First-principles data

Within DFT (LDA), KNaAu2 [P4/mmm] is found to have a cell volume per atom of 22.7 Å^3/atom. Within DFT-PBE, TiZrN [Pmn21] is found to have a cell volume per atom of 14.3 Å^3/atom. 4H-zinc sulfide [P63mc] was studied in DFT-PBEsol, where its cell volume per atom equals 19.2 Å^3/atom. In experiments on it, the volume is 19.81 Å³/atom (4-layer polytype, diffraction). Within BLYP, Sn2KCsI6 [P4/mmm] (1/1 superlattice) is found to have an orientationally averaged effective hole mass (harmonic average) of 0.098 mₑ.